{"formula": "YBi2", "sg": "Cmce", "xc": "DFT-PBE", "cell volume per atom [A^3/atom]": 30.8}
{"formula": "antifluorite Mg2Sn", "sg": "Fm-3m", "case": "at 1.5 GPa", "xc": "PBE+D3(BJ)", "cell volume per atom [A^3/atom]": 24.4, "experiment": "Mg2Sn (Fm-3m) at ambient pressure: volume 25.80 Å³/atom (diffraction)"}